{"formula": "Mn2Fe2PtNi5", "sg": "P4mm", "xc": "PET-OMat-S (machine-learned potential)", "bulk modulus [GPa]": 162}
{"formula": "orthorhombic WCrB2", "sg": "Amm2", "case": "(100) in-plane biaxial strain of +2.4%", "xc": "DFT-PBEsol", "density of states within about 0.2 eV of the Fermi energy [states/eV per atom]": 0.656, "mean Fermi speed [10⁵ m/s]": 3.813, "average in-plane normal stress (+ tensile, − compressive) [GPa]": 14.25}
{"formula": "monoclinic Ge3Sn", "sg": "Cm", "xc": "SCAN", "density of states within about 0.4 eV of the Fermi energy [states/eV per atom]": 0.069}
{"formula": "cubic Ru2W", "sg": "Fd-3m", "xc": "DFT-r2SCAN", "volume [Å^3/atom]": 15}
{"formula": "orthorhombic AgYLiP2", "sg": "Pmmm", "case": "under uniaxial strain of -1% in the [010] direction", "xc": "DFT-r2SCAN", "density of states within about 0.2 eV of the Fermi energy [states/eV per atom]": 0.354}
{"formula": "antifluorite lithium selenide", "case": "(110) in-plane biaxial strain of +1%", "xc": "DFT-HSE06", "computed min. direct gap [eV]": 4.194}
{"formula": "tetragonal sodium peroxide (NaO)", "sg": "P42/mmc", "experiment": "NaO (P-62m): highest zone-centre phonon = 794 cm⁻¹ (powder, Raman)", "xc": "DFT-PBEsol", "remark": "without LO-TO splitting", "top zone-centre optical mode [cm-1]": 411}
{"formula": "rhombohedral VCo3Li2O8", "sg": "R-3m", "xc": "DFT-r2SCAN", "net spin moment [μ_B/atom]": 0.0}